Calculated properties

With vdW-DF3-opt2, we obtain for α-O$_{3}$W (P4/nmm, No. 129) ([100]–[001] shear strain: +6.75%) (remark: doubtful) a CBM effective mass of 0.25 m_0. Experiment gives unstrained O3W (P21/c) an electron mass of 0.9 m_e (298 K, approximate value).
With DFT (PBEsol), we obtain for tetragonal rubidium hafnium selenide Rb$_{4}$HfSe$_{4}$ (I$\bar{4}$2m, No. 121) a CBM effective mass of 0.53 m_0.
Calculations on Y2ScGaN4 (Cmmm) with DFT (PBEsol) yield a CBM effective mass of 0.22 m_0.
With r²SCAN-L, we obtain for monoclinic lutetium bismuth oxide LuBiO$_{4}$ (P2$_{1}$/c, No. 14) a CBM effective mass of 0.35 m_0.
Calculations on monoclinic C$_{12}$H$_{16}$CdN$_{2}$S$_{8}$ (C2/m, No. 12) (+1.6% biaxial strain parallel to (010)) with r²SCAN+D3(BJ) yield a CBM effective mass of 1.91 m_0.
With DFT (PBEsol), we obtain for tetragonal sodium magnesium antimonide NaMgSb (P4/nmm, No. 129) a CBM effective mass of 0.40 m_0.
With TASK, we obtain for rhombohedral COTe (R3m, No. 160) (+2% axial strain in the [11$\bar{2}$0] direction) (remark: doubtful) a CBM effective mass of 1.74 m_0.
Calculations on SrBa3Ti4O12 (Amm2) with optB88-vdW yield a CBM effective mass of 0.60 m_0.
Calculations on orthorhombic silver gold aluminum sulfide AgAuAl$_{2}$S$_{4}$ (P222$_{1}$, No. 17) with DFT (r2SCAN) yield a CBM effective mass of 0.22 m_0.
With DFT (r2SCAN), we obtain for tetragonal Mg$_{2}$SSe (P$\bar{4}$m2, No. 115) (-2% axial strain in the [100] direction) a CBM effective mass of 0.27 m_0.
With r²SCAN+rVV10, we obtain for C9H5N (P-1) (+3% biaxial strain in the (010) plane) (remark: doubtful: the cell may not be fully relaxed) a CBM effective mass of 2.02 m_0.
Calculations on monoclinic molybdenum tungsten oxide Mo$_{3}$WO$_{12}$ (Cm, No. 8) with rev-vdW-DF2 (remark: doubtful) yield a CBM effective mass of 0.83 m_0.
With WC, we obtain for monoclinic Au$_{2}$CdS$_{3}$SeSi (Cm, No. 8) a CBM effective mass of 0.43 m_0.
With WC, we obtain for cubic Na-Ba-Hg-Bi compound NaBaHgBi (F$\bar{4}$3m, No. 216) (remark: doubtful) a CBM effective mass of 0.44 m_0.
Calculations on tetragonal H$_{8}$Si (I$\bar{4}$m2, No. 119) (at a pressure of 1 GPa) with HSE06+D3 (remark: doubtful) yield a CBM effective mass of 0.73 m_0.
With DFT (PBEsol), we obtain for rhombohedral H$_{3}$Li$_{3}$O$_{3}$W (R3, No. 146) (remark: doubtful) a CBM effective mass of 4.03 m_0.
With AM05, we obtain for triclinic CaGe$_{2}$O$_{5}$ (P$\bar{1}$, No. 2) a CBM effective mass of 0.34 m_0.
With GLLB-SC, we obtain for In2Ge2O7 (C2/m) (at 9 GPa) a CBM effective mass of 0.32 m_0.
With DFT (PBEsol), we obtain for tetragonal Bi$_{2}$O$_{2}$Se (I4/mmm, No. 139) ([001]–[100] shear strain: +2.25%) a CBM effective mass of 0.16 m_0. In the lab, unstrained Bi2O2Se (body-centred tetragonal, I4/mmm) shows an electron mass of 0.14 m_e (single crystal, in the basal plane, 10 K, ARPES).
With AM05, we obtain for rhombohedral Hf$_{3}$N$_{8}$Si$_{3}$ (R3, No. 146) (+1.5% biaxial strain parallel to (0001)) a CBM effective mass of 0.92 m_0.
With DFT (r2SCAN), we obtain for rhombohedral magnesium tin hydride MgSnH$_{6}$ (R$\bar{3}$, No. 148) a CBM effective mass of 0.29 m_0.
With rVV10, we obtain for C8H6N2S6 (P21/c) (at 1.5 GPa) a CBM effective mass of 0.44 m_0.
Calculations on tetragonal BeSeTeZn (I$\bar{4}$m2, No. 119) with DFT (r2SCAN) yield a CBM effective mass of 0.20 m_0.
Calculations on orthorhombic Cd3SSeTe (Imm2, No. 44) with BLYP+D3(BJ) yield a CBM effective mass of 0.07 m_0.